First-principles data

DFT-LDA run on (0001)-oriented Mn3Ir surface (#194), 8.0 Å thick film (remark: doubtful) finished: work function φ = 5.01 eV
DFT (PBEsol) run on (010)-oriented β-PtI2 surface (#14), 12.8 Å thick film finished: CBM depth below vacuum = 5.06 eV
rev-vdW-DF2 run on In4TeSeS2 (#8), freestanding sheet, 1 layer thick (remark: doubtful) finished: VBM depth below vacuum = 5.76 eV
DFT-LDA run on (110)-oriented 3C-SiC surface, H-passivated thin film, t = 7.7 Å finished: nucleus-to-nucleus film thickness excluding hydrogen atoms = 6.112 Å, smallest separation between two non-hydrogen atoms = 1.859 Å
PET-MAD-S 1.6 (machine-learned potential) run on Si2GeC (#115) finished: average volume per atom = 15.0 Å^3/atom
PET-OMat-S (machine-learned potential) run on RuPtAuCu (#25) finished: average volume per atom = 14.9 Å^3/atom
r2SCAN meta-GGA run on RuIr2NiSi8 (#65) finished: crystal density = 7.289 g/cc, mean nearest-neighbour distance = 2.383 Å, cell length a = 7.937 Å, cell length b = 11.22 Å, lattice parameter c = 3.934 Å, average distance between Ir and its 8 nearest neighbours = 2.455 Å
vdW-DF-C09 run on Ni2Cu3, (001) surface slab, ≈12-Å-thick layer, film plane {110} in the underlying cubic frame (remark: doubtful) finished: N(E) within ~0.2 eV of E_F = 0.872 states/eV per atom
DFT (PBE) run on (010)-oriented RuAs4 surface (#14), 10.2 Å thick film (remark: doubtful: the gap is so narrow that the bands may be crossed or inverted) finished: calculated band gap E_g = 0.08 eV
optB88-vdW run on NbMoS4 (#164), neutral S_Mo center, relative to the pure elements, supercell of 36 atoms (remark: doubtful: it includes the strain energy of another functional's geometry) finished: ΔE_f = 6.10 eV
DFT-LDA run on NbWSe4 (#8), freestanding sheet, 1 layer thick (remark: doubtful: it includes the strain energy of another functional's geometry) finished: formation energy per atom = -0.68 eV atom⁻¹
PBE0@PBE run on (0001)-oriented beta-Si3N4 surface (#176), 4.4 Å thick film finished: calculated lowest direct bandgap = 3.497 eV [experimental value: bulk Si3N4 (c (cubic), Fd-3m): band gap 4.8 eV]
rSCAN run on WSSe (#160), freestanding sheet, 1 layer thick (remark: doubtful) finished: VBM depth below vacuum = 6.02 eV
DFT (PBEsol) run on Rh2O3(II)-type Al2O3 finished: average volume per atom = 8.4 Å^3/atom [experimental value: Al2O3 (R-3c): volume 8.47 Å³/atom (300 K, diffraction)]
vdW-DF run on MoSeTe (#186), P_Te center, 1/8 substitution (remark: doubtful: the moment doesn't fit the electron count, so bands are partly filled on this k-mesh) finished: calculated widest band gap in the vicinity of the Fermi level = 0.371 eV, calculated E_gap (HOMO-LUMO) = 0.000 eV
DFT (PBEsol) run on (010)-oriented FeB-type YNi surface (#62), 4.1 Å thick film (remark: doubtful) finished: work function φ = 3.22 eV